Simulation summary

Calculations on SrCaO₂ [R3̄m] ((112̄0)-plane biaxial strain: -1.5%) with HSE06+BSE yield a n at 589 nm including e–h interaction of 2.032. With HSE06+BSE, we obtain for ZnSn₂O₅ [Cmcm] a n at 589 nm including e–h interaction of 1.988. With HSE06+BSE, we obtain for Ruddlesden-Popper Ba₂SnO₄ (-1% uniaxial deformation along [110]) a n at 589 nm including e–h interaction of 2.136. Calculations on InGaAl₂O₆ [R3̄] with HSE06+BSE yield a n at 589 nm including e–h interaction of 1.952. With HSE06+BSE, we obtain for GaAl₄N₅ [R3m] a n at 589 nm including e–h interaction of 2.157. Calculations on Be₃Zn₃S₅Se [P3m1] ((0001)-plane biaxial strain: +1%) with HSE06+BSE yield a n at 589 nm including e–h interaction of 2.510. As measured, Ge2N2O (phase not stated) has a refractive index of 1.8 (film, GeO2 layer nitrided by long ammonia anneal). With HSE06+BSE, we obtain for Ge₂N₂O [Cmc2₁] (+2% uniaxial deformation along [010]) a n at 589 nm including e–h interaction of 2.107. When unstrained MgO (Fm-3m) is measured, the refractive index is 1.736 (mean index). With HSE06+BSE, we obtain for MgO [Fm-3m] (+2.4% biaxial strain in the (110) plane) a n at 589 nm including e–h interaction of 1.869. Calculations on Mg3ZnO4 [Imm2] (at 8 GPa) with HSE06+BSE yield a n at 589 nm including e–h interaction of 1.810. Calculations on KLiTe [P6̄m2] (keeping the KLiSe lattice) with HSE06+BSE yield a n at 589 nm including e–h interaction of 2.410. With HSE06+BSE, we obtain for Ag₄Cl₃Br [Pm3̄m] a n at 589 nm including e–h interaction of 2.259. Calculations on CsRbLa2O4 [P-6m2] with HSE06+BSE yield a n at 589 nm including e–h interaction of 2.065. Calculations on LaBiO₂Se [P2₁/m] with HSE06+BSE yield a n at 589 nm including e–h interaction of 2.841. Experiment gives unstrained BeTe (F-43m) a refractive index of 2.65 (at 589 nm). With HSE06+BSE, we obtain for BeTe [F-43m] (+1.12% shear strain between [110] and [001]) a n at 589 nm including e–h interaction of 2.999. Measurements on BaF2 (Fm-3m) find a refractive index of 1.5 (at 2500 nm). Calculations on hexagonal BaF₂ with HSE06+BSE yield a n at 589 nm including e–h interaction of 1.717. With G0W0+BSE, we obtain for BaSiN2 [I-42d] a n at 589 nm including e–h interaction of 2.527. With HSE06+BSE, we obtain for Ga2AlN3 [I-4m2] a n at 589 nm including e–h interaction of 2.339. With HSE06+BSE, we obtain for InAl₂N₃ [Imm2] ((001)-plane biaxial strain: +2.4%) a n at 589 nm including e–h interaction of 2.405. With HSE06+BSE, we obtain for YHfSbO6 [P312] a n at 589 nm including e–h interaction of 2.074. With HSE06+BSE, we obtain for AlBN₂ [R3m] (+1.6% [0001] uniaxial strain, lateral dimensions fixed) a n at 589 nm including e–h interaction of 2.283. With HSE06+BSE, we obtain for Sr₅MgO₆ [C2/m] ((100)-plane biaxial strain: +1%) a n at 589 nm including e–h interaction of 2.016. Calculations on MgBe₂SeS₂ [Cc] (+2.4% uniaxial deformation along [001]) with HSE06+BSE yield a n at 589 nm including e–h interaction of 2.425. Experiment gives unstrained Y2Si2O7 (phase not stated) a refractive index of 1.744 (at 589 nm, greatest principal value). Calculations on β-Y₂Si₂O₇ ((100)-plane biaxial strain: +0.75%) with HSE06+BSE yield a n at 589 nm including e–h interaction of 1.846. With G0W0+BSE, we obtain for Sr₂ZnSe₂F₂ [P4̄m2] (keeping the Sr₂ZnTe₂F₂ lattice) a n at 589 nm including e–h interaction of 2.362. With HSE06+BSE, we obtain for BaPbZr2O6 [Imm2] a n at 589 nm including e–h interaction of 2.405. With HSE06+BSE, we obtain for AlSiCN [P3m1] (-2.4% [112̄0] uniaxial strain, lateral dimensions fixed) a n at 589 nm including e–h interaction of 2.490. In experiments on unstrained BN (cubic (zincblende), F-43m), the refractive index is 2.117 (at 589 nm, 300 K). Calculations on BN [F-43m] (+2.4% uniaxial strain along [001], other dimensions held) with HSE06+BSE yield a n at 589 nm including e–h interaction of 2.263. With HSE06+BSE, we obtain for Al₄GeHfO₁₀ [Amm2] a n at 589 nm including e–h interaction of 1.882. Experimentally, unstrained C (diamond, Fd-3m) has a refractive index of 2.417 (visible light). Calculations on C [Fd-3m] (+2.4% uniaxial strain along [111]) with HSE06+BSE yield a n at 589 nm including e–h interaction of 2.517. In the lab, unstrained LaAlO3 (R-3c) shows a refractive index of 2 (at 1240 nm, spectroscopic ellipsometry). Calculations on rhombohedral perovskite LaAlO₃ (+0.8% uniaxial deformation along [0001]) with HSE06+BSE yield a n at 589 nm including e–h interaction of 2.151. Calculations on MgZnSSe [P4̄m2] (+3% (001) biaxial strain, out-of-plane dimension fixed) with HSE06+BSE yield a n at 589 nm including e–h interaction of 2.548. With G0W0+BSE, we obtain for MgZnSe₂ [R3m] ((0001)-plane biaxial strain: -2.4%) a n at 589 nm including e–h interaction of 2.639.